Task: estimate the r2SCAN+rVV10 result for LuHO (Pnma, no. 62).
Answer: atomic volume 11.1 Å3/atom

Q: What does r2SCAN+rVV10 give for NaCaC8 (Cmmm)?
A: The atomic volume is 10.0 Å3/atom.

Task: estimate the r2SCAN result for OsLiK2O6 (Fmm2, no. 42).
Answer: atomic volume 13.2 Å3/atom

Task: estimate the r2SCAN result for CrCsF3 (I4/mcm, no. 140).
Answer: atomic volume 16.9 Å3/atom

Q: What does r2SCAN+rVV10 give for PbTl6I10 (P-31c, no. 163)?
A: The atomic volume is 37.7 Å3/atom.

Q: What does r2SCAN+rVV10 give for VTiO4 (Imm2, no. 44)?
A: The atomic volume is 11.1 Å3/atom.

Task: estimate the r2SCAN+rVV10 result for Cs2AgCrCl6 (Fm-3m).
Answer: atomic volume 26.1 Å3/atom

Q: What does r2SCAN give for CuAl (Pm-3m)?
A: The atomic volume is 12.9 Å3/atom.
As measured, CuAl (C2/m) has a volume of 14.03 Å³/atom (diffraction).

Q: What does PBE give for MnCsF4 (R-3, no. 148)?
A: The atomic volume is 20.7 Å3/atom.
Experimentally, MnCsF4 (P4/nmm) has a volume of 16.66 Å³/atom (diffraction).

Task: estimate the r2SCAN result for Pb3Ir9La2B4 (P6/mmm, no. 191).
Answer: atomic volume 16.4 Å3/atom

Q: What does r2SCAN+U give for Cr5Na3O8 (P63/mmc, no. 194)?
A: The atomic volume is 10.5 Å3/atom.

Q: What does PBE give for SiC (R-3, no. 148)?
A: The atomic volume is 12.0 Å3/atom.
In experiments on SiC (R3m), the volume is 10.35 Å³/atom (diffraction).

Q: What does r2SCAN+rVV10 give for TaTiO4 (Cmmm, no. 65)?
A: The atomic volume is 11.1 Å3/atom.

Task: estimate the r2SCAN+rVV10 result for Ca2AsN3 (Cmc21, no. 36).
Answer: atomic volume 14.9 Å3/atom

Q: What does r2SCAN give for Mn3MgSb2 (P4/nmm, no. 129)?
A: The atomic volume is 19.9 Å3/atom.

Task: estimate the r2SCAN result for TcO3 (Pm-3m, no. 221).
Answer: atomic volume 13.0 Å3/atom

Task: estimate the r2SCAN+rVV10 result for marcasite-type MnSb2 (Pnnm).
Answer: atomic volume 23.8 Å3/atom

Q: What does r2SCAN+rVV10 give for NaCs2Sb (F-43m, no. 216)?
A: The atomic volume is 39.8 Å3/atom.

Q: What does r2SCAN+rVV10 give for NbCl4 (C2/m, no. 12)?
A: The atomic volume is 24.3 Å3/atom.
In experiments on it, the volume is 24.57 Å³/atom (diffraction).

Q: What does r2SCAN give for NbScN2 (P63/mmc, no. 194)?
A: The atomic volume is 10.8 Å3/atom.

Task: estimate the r2SCAN+U result for V2Al2K2O9 (P-3m1, no. 164).
Answer: atomic volume 15.9 Å3/atom

Q: What does PBE give for MgLi2B2F2 (R3m, no. 160)?
A: The atomic volume is 9.9 Å3/atom.

Task: estimate the PBE result for U5N4Te3 (P4/mmm, no. 123).
Answer: atomic volume 20.4 Å3/atom

Q: What does r2SCAN+rVV10 give for GaCd3Sb3 (P21/c, no. 14)?
A: The atomic volume is 28.4 Å3/atom.

Task: estimate the r2SCANh result for K2NaN3O9 (P31, no. 144).
Answer: atomic volume 14.1 Å3/atom

Task: estimate the r2SCAN+U result for NiLa2KO5 (P21/c, no. 14).
Answer: atomic volume 14.9 Å3/atom

Task: estimate the PBEsol result for TiNb4 (I4/m).
Answer: atomic volume 17.3 Å3/atom

Q: What does HSE06 give for AlNaSiS4 (I-4, no. 82)?
A: The atomic volume is 22.9 Å3/atom.

Task: estimate the r2SCAN+rVV10 result for SrSe11O23 (P1).
Answer: atomic volume 14.6 Å3/atom

Task: estimate the PBE result for B2 TlCa.
Answer: atomic volume 29.7 Å3/atom
Measurements on it find a volume of 28.47 Å³/atom (diffraction).

Q: What does r2SCAN+rVV10 give for KLuC2O6 (C2/c, no. 15)?
A: The atomic volume is 12.3 Å3/atom.

Q: What does r2SCAN+U+rVV10 give for VNbCl6 (R3, no. 146)?
A: The atomic volume is 23.4 Å3/atom.